Q: What does DFT-PBEsol give for CrFe2Ni intermetallic (space group P4/mmm, no. 123) (at 2.5 GPa) (remark: doubtful)?
A: The volume is 10.6 Å³ per atom.

Task: estimate the DFT (LDA) result for AgCuZnGeS4 (space group I-4, no. 82).
Answer: volume 18.9 Å³ per atom

Q: What does DFT (LDA) give for Ta2CrFe intermetallic (space group Fm-3m, no. 225)?
A: The volume is 13.7 Å³ per atom.

Measurements on unstrained WCo3 (P63/mmc) find a volume of 11.69 Å³/atom (diffraction).
Q: What does PET-OMat-S (machine-learned potential) give for D019 WCo3 (space group P63/mmc, no. 194) ((0001) biaxial strain, ε = -1%)?
A: The volume is 11.4 Å³ per atom.

Task: estimate the r²SCAN+D3(BJ)-ATM result for Zn4Sn3GeN8 (space group P1, no. 1) (at 15 GPa).
Answer: volume 11.9 Å³ per atom

Task: estimate the N12 result for ordered TaAs0.4P0.6 (space group P-6m2, no. 187).
Answer: volume 15.6 Å³ per atom

Task: estimate the DFT-PBEsol result for Al2ZnGeO6 (space group R3, no. 146).
Answer: volume 9.2 Å³ per atom

Q: What does DFT (LDA) give for rubidium potassium sulfide (RbKS5) (space group Cm, no. 8) (at 3 GPa)?
A: The volume is 22.8 Å³ per atom.

Q: What does DFT (r2SCAN) give for NbWSiC3 (space group P3m1)?
A: The volume is 12.4 Å³ per atom.

Task: estimate the DFT (r2SCAN) result for RbICl (space group P-1, no. 2).
Answer: volume 41.4 Å³ per atom

Task: estimate the HSE06+D3(BJ) result for sodium platinum iodide (Na2PtI6) (space group R-3, no. 148) (ε_[11-20] = -3%, uniaxial).
Answer: volume 32.3 Å³ per atom

Experimentally, SnSe2 (P-3m1) has a volume of 25.73 Å³/atom (diffraction).
Task: estimate the vdW-DF-cx result for tin selenide (SnSe2) (space group R-3m, no. 166).
Answer: volume 27.2 Å³ per atom

Experiment gives AlPO4 (P3121) a volume of 12.89 Å³/atom (diffraction).
Q: What does DFT-PBEsol give for low-cristobalite AlPO4 (space group C2221, no. 20)?
A: The volume is 15.3 Å³ per atom.

Q: What does DFT (LDA) give for palladium tin fluoride (PdSnF6) (space group R-3m, no. 166)?
A: The volume is 12.1 Å³ per atom.

Q: What does DFT-PBEsol give for magnesium rhodium nickel carbide (MgRhNi2C) (space group P4/mmm, no. 123)?
A: The volume is 11.5 Å³ per atom.

Q: What does MACE-MPA-0 (machine-learned potential) give for calcium scandium oxide (Ca2Sc6O) (space group Fm-3m, no. 225)?
A: The volume is 24.0 Å³ per atom.